## B₂TeO₆ (R3̄)
HSE06 results
computed least direct gap: 5.44 eV

## Ba₄Sb₆Te₉S₄ (C2/m)
r2SCAN results
net moment: 0.00 μB/atom

## Cs4Te2Se3S (P1)
r2SCAN+rVV10 results
net moment: 0.00 μB/atom

## CsNa₂Ag₃Sb₂ (R3̄m)
r2SCAN+rVV10 results
energy of formation: -0.35 eV/atom

## AgAu₂ (I4/mmm)
linear response in PBEsol results
electron-phonon coupling λ: 0.16

## Li₂Pd₂Sn (R3m)
r2SCAN, from the optical spectrum results
plasma energy of the free electrons: 5.66 eV

## zinc-blende CdS (F-43m)
HSE06 results
computed least direct gap: 2.11 eV
experiment: band gap 2.5 eV (cubic, 298 K)

## ScAlCO (R3̄m)
PBEsol results
electronic permittivity: 8.98
lowest optical vibration at Γ: 130 cm⁻¹
highest vibration at Γ, with the longitudinal shift: 767 cm⁻¹
largest principal Born charge of Sc: 5.41 e
largest principal refractive index: 3.11

## Cs₂W₃O₉(TeO₃) (P6₃)
r2SCAN results
computed least direct gap: 3.21 eV

## Tl₄HSCl₃ (R3m)
r2SCAN+rVV10 results
density: 6.75 g/cm³
energy above competing phases: 29 meV/atom
cohesive energy: 2.97 eV/atom

## Cs2BeGeSe4 (Fddd)
an independent-particle absorption spectrum (r2SCAN+rVV10, shifted to HSE06's gap) results
birefringence at 589 nm: 0.169
refractive index at 589 nm: 2.18
computed height of the onset of absorption above the band gap: 0.32 eV

## KCaF3 (Pm-3m)
HSE06 results
computed band gap: 8.45 eV
experiment: KCaF3 (Pnma): band gap 10.86 eV

## ZrTaTc2 (Fm-3m)
r2SCAN results
volume: 16.7 Å³/atom

## ThTe2 (Fm-3m)
HSE06 results
static permittivity: 20.4

## Sr₂H₂IBr (P4mm)
r2SCAN results
energy of formation: -1.48 eV/atom

## CuAlBr₄ (P4̄2c)
HSE06 results
computed least direct gap: 4.12 eV
experiment: optical gap 4.39 eV (powder, diffuse reflectance onset)